Simulation summary

Task: estimate the GAM result for Ba2P in No. 141.
Answer: elastic stiffness c33 18.97 GPa, elastic stiffness c44 8.70 GPa, Poisson's ratio (Hill) 0.258, polycrystalline longitudinal sound velocity 2.979 km/s, v_t (polycrystal) 1.702 km/s and elastic Debye temperature θ_D 153.4 K

Experiment gives NbO2 (I41/a) at ambient pressure a volume of 11.59 Å³/atom (diffraction).
Task: estimate the SevenNet-0 (machine-learned potential) result for rutile NbO2 (at 2.5 GPa).
Answer: atomic volume 12.1 A^3/atom

Task: estimate the HSE result for CdSr2Si in No. 38 (with the lattice vectors of Sr2InSi).
Answer: N(E) within ~0.2 eV of E_F 0.480 states/eV per atom and average electron speed at the Fermi level 2.966 10⁵ m/s

Q: What does r2SCAN+D3(BJ)-ATM give for LaAgOSe in P4/nmm (-2% uniaxial strain along [001])?
A: The ε_s is 20.2.

Task: estimate the GGA-PBEsol result for MgSnO3 in P21/m (-1.6% uniaxial strain along [010]).
Answer: atomic volume 13.1 A^3/atom

Q: What does r²SCAN give for Sc5Co4Ni in P4/mmm (+2.4% uniaxial strain along [100]) (remark: doubtful: two programs disagree under PBEsol)?
A: The c-axis lattice parameter is 15.55 angstrom.

Q: What does r2SCAN+D3(BJ) give for RbP3 in No. 140?
A: The atomic volume is 32.4 A^3/atom.

Q: What does DD-PBE0+SOC give for La3O4At in No. 123?
A: The calculated bandgap is 3.55 eV.

Task: estimate the r²SCAN result for Zr2TiAu in P4/mmm.
Answer: N(E) within ~0.2 eV of E_F 0.859 states/eV per atom and average electron speed at the Fermi level 2.623 10⁵ m/s

Q: What does rVV10 give for SnHf2STeSe4 in No. 1?
A: The calculated density is 6.451 g/cm³, the ⟨d_NN⟩ is 2.666 angstrom, the a-axis length is 6.066 angstrom, the b-axis lattice constant is 6.687 angstrom, the c-axis lattice parameter is 6.901 angstrom and the Se–neighbour distance averaged over the 3 closest atoms is 2.761 angstrom.

In the lab, unstrained GeTe (distorted rock salt, R3m) shows a band gap of 0.6 eV.
Q: What does GLLB-SC give for α-GeTe in R3m (+1% uniaxial strain along [1-100], other dimensions held)?
A: The calculated bandgap is 0.80 eV.

Task: estimate the GGA-PBEsol result for Sn2Ge3C in P3m1.
Answer: lowest ω_opt(Γ) (< 0 if imaginary) 42.02 cm-1

Q: What does LDA give for CdPb4Te3Se2 in No. 12?
A: The E_form is -0.38 eV atom⁻¹.

Experimentally, Sb2Te3 (R-3m) has a volume of 31.97 Å³/atom (302 K, diffraction).
Q: What does MACE-MPA-0+D3(BJ) (machine-learned potential) give for Sb2Te3 in No. 12?
A: The atomic volume is 31.5 A^3/atom.

Q: What does AM05 give for stannite-type CuMn2InSe4 in I-42m?
A: The highest spin moment of any atom is 4.134 μ_B.

Q: What does r²SCAN give for PtZn5V2 in No. 21 (remark: without LO-TO splitting)?
A: The highest phonon wavenumber at q = 0 (without LO–TO splitting) is 252 cm-1.